At the PBEsol level, CuSn in P6/mmm shows a V/N of 19 Å^3/atom. Measurements on CuSn (P63/mmc) find a volume of 19.33 Å³/atom (diffraction).

According to vdW-DF2, NbSi3C4 in P3m1 has a mean density of states in a window of roughly ±0.2 eV centred on EF of 0.318 states/eV per atom.

According to PBEsol, monoclinic Nb6C5 in C2/m (+3% biaxial strain in the (010) plane) has a maximum first-shell bond length around niobium of 2.334 Å and an out-of-plane strain ε⊥ for the (010) orientation of -1.703 %.

At the MACE-MPA-0+D3(BJ) (machine-learned potential) level, HfSn3S5Se3 in Pm shows a lowest zone-center optical phonon frequency (negative if imaginary) of 24.66 cm-1.

At the LDA level, Sc2AlGaO6 in R3 (+3.6% biaxial strain in the (0001) plane) shows an electron effective mass m* of 0.58 mₑ.

According to PBE, ZrNbCN in P4/mmm (+0.5% biaxial strain in the (001) plane) has a mean density of states in a window of roughly ±0.2 eV centred on EF of 0.377 states/eV per atom, a mean Fermi speed of 7.604 10⁵ m/s, a strain energy of 1.053 meV/atom and an average of the two in-plane principal stresses (tension taken as positive) of 3.091 GPa.

According to MACE-MPA-0+D3(BJ) (machine-learned potential), BaAl2TiO6 in R32 has a V/N of 11 Å^3/atom.

At the PET-OMAD-S (machine-learned potential) level, ScSb in Fm-3m (on the lattice of ScBi) (remark: without LO-TO splitting) shows an ω_max(Γ) of 185 cm-1.

At the PBE level, HfNiSi in F-43m (+3% biaxial strain in the (001) plane) shows an orientationally averaged effective hole mass (harmonic average) of 0.524 mₑ, a strain energy of 24.22 meV/atom and an average of the two in-plane principal stresses (tension taken as positive) of 7.906 GPa.

At the LDA level, Si7C in P-43m (-3% biaxial strain in the (001) plane) shows a mean density of states in a window of roughly ±0.2 eV centred on EF of 0.107 states/eV per atom, a strain energy of 20.35 meV/atom and an average of the two in-plane principal stresses (tension taken as positive) of -6.464 GPa.

According to PBEsol, CuTaS3 in Pnma (+2% biaxial strain in the (001) plane, other dimensions held) has an average nearest-neighbor distance of 2.283 Å, a shortest Ta–neighbor distance in the first coordination shell of 2.295 Å and a maximum first-shell bond length around tantalum of 2.786 Å.

At the PBEsol level, YSc2Al2N5 in R-3m shows a theoretical minimum direct band gap of 1.334 eV.

According to PBEsol, Bi2WO6 in Cmce (+2% uniaxial strain along [001], other dimensions held) has an electron effective mass m* of 0.31 mₑ.

According to HSE06@PBE, AlPS4 in P-42c has a theoretical energy gap of 3.5 eV.

According to r²SCAN, Ge5Si3 in P3m1 (+2.4% biaxial strain in the (0001) plane, other dimensions held) has an average nearest-neighbor distance of 2.430 Å, a shortest Si–neighbor distance in the first coordination shell of 2.366 Å and a maximum first-shell bond length around silicon of 2.452 Å.

At the PBEsol level, cubic BP (-1.5% uniaxial strain along [111], other dimensions held) shows a lowest zone-center optical phonon frequency (negative if imaginary) of 818.5 cm-1 and a ⟨ε∞⟩ of 9.307. In the lab, unstrained BP (zinc-blende, F-43m) shows an electronic permittivity of 8.2.

According to MACE-MPA-0+D3(BJ) (machine-learned potential), In6P3As2Sb in P1 has a V/N of 28 Å^3/atom.

At the LAK level, PbSi5C3Ge3 in Cm shows a mean density of states in a window of roughly ±0.4 eV centred on EF of 0.124 states/eV per atom.

At the PET-MAD-S 1.6 (machine-learned potential) level, ZrCuSi2 in P4/nmm shows an E_f of -0.6 eV per atom.

At the PBEsol level, stannite Cu2HgGeS4 in I-42m (+0.75% uniaxial strain along [110]) shows a strain energy of 0.263 meV/atom and a uniaxial tensile stress (negative in compression) of 0.628 GPa.

According to PBE, Tb3Mn6GeSi2 in P63/mmc has a V/N of 16 Å^3/atom.

At the PBEsol level, NbAg in P4/nmm (-0.5% biaxial strain in the (001) plane) shows a mean density of states in a window of roughly ±0.2 eV centred on EF of 0.815 states/eV per atom, a mean Fermi speed of 3.942 10⁵ m/s, a strain energy of 0.580 meV/atom and an average of the two in-plane principal stresses (tension taken as positive) of -1.208 GPa.

At the PBEsol level, B1 ZrN (remark: doubtful) shows a V/N of 12 Å^3/atom. In the lab, ZrN (Fm-3m) shows a volume of 11.99 Å³/atom (diffraction).

According to B3LYP, MgZn3S4 in P3m1 has a theoretical energy gap of 3.9 eV. As measured, Zn0.75Mg0.25S (alloy, P63mc) has a band gap of 3.95 eV (film, 300 K, optical transmission).